DFT results

compound; symmetry; case; method; result; lab value
TiCoPtAl; Pmmm; -; DFT-PBEsol; "average DOS within approximately ±0.2 eV of the Fermi level 0.837 states/eV per atom; average Fermi velocity 2.740 10⁵ m/s"; -
W2Mo2SSe7; Pm; +4.5% biaxial strain in the (001) plane; HSE06@PBE; calculated minimum direct energy gap 1.468 eV; -
CdSe2Si; P-6m2, hexagonal; -; DFT (LDA); formation enthalpy -0.07 eV/atom; -
HfO8Ru2Ti; P2/m, monoclinic; -1.2% strain applied along the [100] axis; PET-OMAD-S (machine-learned potential); "E_strain 0.418 meV atom⁻¹; tension-positive uniaxial stress -0.859 GPa"; -
NaO3Ta; Amm2, orthorhombic; -; DFT (LDA); formation enthalpy -2.92 eV/atom; NaO3Ta (orthorhombic perovskite, Pnma): formation enthalpy = -1378 kJ/mol (powder, 298 K, oxide melt solution calorimetry with thermochemical cycle)
Co5Y; P6/mmm, hexagonal; -; DFT-PBEsol; net spin moment 1.14 Bohr magnetons per atom; saturation moment per atom = 1.333 μB (4 K, saturation magnetisation)
B2CoFe; Amm2, orthorhombic; -; SevenNet-l3i5 (machine-learned potential); V/N 7.9 Å³/atom; -
GaSb; P63mc, hexagonal; in the unit cell of InSb; DFT-PBE; "Hill shear modulus 20.06 GPa; Hill-averaged Young's modulus 41.28 GPa; elastic stiffness c11 43.35 GPa; elastic stiffness c12 2.18 GPa; elastic stiffness c13 -1.37 GPa; elastic stiffness c33 45.89 GPa"; "unstrained GaSb (F-43m): shear modulus = 34 GPa (polycrystal, 298 K); unstrained GaSb (sphalerite, F-43m): Young's modulus = 76 GPa"
ordered Ga0.5Al0.5N; P3m1, trigonal; -; PET-OMat-S+D3(BJ) (machine-learned potential); V/N 11.0 Å³/atom; -
LaO9P3; C2221, orthorhombic; -; SevenNet-l3i5 (machine-learned potential); formation enthalpy -2.54 eV/atom; -
AlBN2; Amm2, orthorhombic; P = 2 GPa; r2SCAN+rVV10; calculated minimum direct energy gap 3.490 eV; -
Sn3Ge3N8; P-6; +2% biaxial strain in the (0001) plane; DFT-PBE; V/N 15.2 Å³/atom; -